Calculated properties

Sc₃Al₂N₅ in C2/m, (100) surface, 13.2 Å thick layer by PBE (remark: doubtful: it includes the strain energy of another functional's geometry) → surface energy 3.04 J m⁻²
wurtzite GaSb in P63mc, (10-10) surface, 15.2 Å film by PBE → electron affinity χ 4.04 eV [expt.: GaSb (cubic, F-43m): electron affinity 4.06 eV (300 K)]
LiCoSc₂ in Fm3̄m, Sc_Li⁰, 32-site supercell by r²SCAN+rVV10 → D(E) averaged from about 0.4 eV below to about 0.4 eV above EF 0.632 states/eV per atom
M'-YTaO4 in P2/c by PBE (remark: doubtful: it includes the strain energy of another functional's geometry) → formation energy -3.34 eV per atom [expt.: formation enthalpy -2067 kJ/mol (M' monoclinic, powder, 298 K, oxide melt solution calorimetry with literature oxide enthalpies)]
SnS in Pnma, (010) surface, 6.0 Å film by HSE06 → ionization energy 5.19 eV [expt.: SnS (Pnma): ionisation energy 4.71 eV (single crystal, 300 K, XPS)]
MgSiO₃, (100) surface slab, thickness t ≈ 12 Å (ordered-cell indices), Se substitution at the outermost O sites by HSEsol → calculated bandgap 1.80 eV
Na4Ag2SbAs in Amm2 by PET-MAD-S 1.6 (machine-learned potential) → formation energy -0.46 eV per atom
In₂GaN₃ in P3m1, Pb_In (site 4 of 4), site fraction 1/12 by LDA → calculated occupied-unoccupied gap 0.000 eV
BaWO₄ in C2/c, Cl_O, site fraction 1/16 by PBEsol (remark: doubtful: it relaxed to a cell whose proportions differ from the given one's by over 8%) → total magnetization of the cell 1 Bohr magnetons, maximum local spin moment 0.659 Bohr magnetons
RuPdGe₂ in P2₁, (100) surface, 14.7 Å thick layer by PBEsol → D(E) averaged from about 0.2 eV below to about 0.2 eV above EF 0.311 states/eV per atom
MoGeSi in Fdd2, (010) surface, 8.8 Å thick layer by LDA → D(E) averaged from about 0.2 eV below to about 0.2 eV above EF 0.618 states/eV per atom
YScAlN₃ in C2/m by PET-OMat-S (machine-learned potential) → lowest optical phonon frequency at Γ (imaginary shown as negative) 131.7 1/cm
GeSc₂SeTeS₂ in Imm2 by PBEsol → average distance between S and its 4 nearest neighbours 2.620 Å
K₃Na in Fm3̄m by PBE → D(E) averaged from about 0.4 eV below to about 0.4 eV above EF 0.684 states/eV per atom, orientationally averaged unscreened plasma frequency 3.665 eV, ρ × λ (directional average) 25.16 10⁻¹⁶ Ω m², alloy formation energy referenced to the Im3̄m phases of sodium and potassium 16.66 meV atom⁻¹
BaCu₂As₂ in I4/mmm, (100) surface, 10.5 Å thick layer by rev-vdW-DF2 → work function 4.07 eV
WC-type NbN in P6̄m2, (112̄0) surface, 11.8 Å thick layer by PBE → surface energy 2.86 J m⁻²
Mg₂SnSiN₄ in I4̄ by SevenNet-0 (machine-learned potential) → K0 139 GPa
CoPt₂NiSi₂ in R3m, (112̄0) surface, 5.8 Å thick layer by MACE-MPA-0 (machine-learned potential) → surface energy 1.65 J m⁻²
WSSe in P3̄m1, 2D sheet, 2 monolayers by PET-MAD-S 1.6+D3(BJ) (machine-learned potential) → cleaving energy 0.48 J m⁻²
VOCl in Pmmn, 2D sheet, 2 monolayers by rev-vdW-DF2 → D(E) averaged from about 0.2 eV below to about 0.2 eV above EF 0.785 states/eV per atom, spin polarization P close to the Fermi level 100 %, maximum local spin moment 1.872 Bohr magnetons
Si in P1̄, P_Si (site 2 of 4), site fraction 1/32 by PBE → energy of substitution 0.50 eV
VMoN₂ in P6̄m2, (112̄0) surface, 4.2 Å thick layer by PET-OMAD-S (machine-learned potential) → surface energy 2.68 J m⁻²
Na₄OBr₂ in I4/mmm, (001) surface, 7.3 Å thick layer by PBE → calculated smallest direct gap 2.354 eV
In2Al2BAs5 in Cm, (010) surface, 6.0 Å film by HSE06@PBE → calculated smallest direct gap 0.987 eV
3R-CaSi2 in R-3m, As substituting for Si, 1 in 32 by LAK (remark: doubtful: it includes the strain energy of another functional's geometry) → energy of substitution 0.04 eV
Lu₃ScGa₂Al₂O₁₂ in R3 by SevenNet-0 (machine-learned potential) → formation energy -3.02 eV per atom
wurtzite GeC in P63mc, (10-10) surface, 11.3 Å film, hydrogen-capped by revPBE+D3(BJ) → calculated bandgap 2.83 eV
Mg₂Zn, (001) surface slab, thickness t ≈ 14 Å by PBEsol → work function 3.45 eV
MgHfB4 in Pmmm, neutral H interstitial, 24-atom cell, from the pure elements by TPSS (remark: doubtful: it includes the strain energy of another functional's geometry) → E_f 1.09 eV
ScN, (001) surface slab, approx. thickness 11 Å, In instead of the outermost Sc by LAK → calculated bandgap 0.86 eV
Pb₃ZrTi₂O₉ in P4mm, V_Pb⁰ (site 3 of 3), 30-site supercell, all Δμ = 0 relative to the elemental phases by PBEsol → E_f 5.02 eV
W₄Mo₃ in I4/mmm, (101) surface, 9.3 Å thick layer by PBEsol → surface energy 3.99 J m⁻²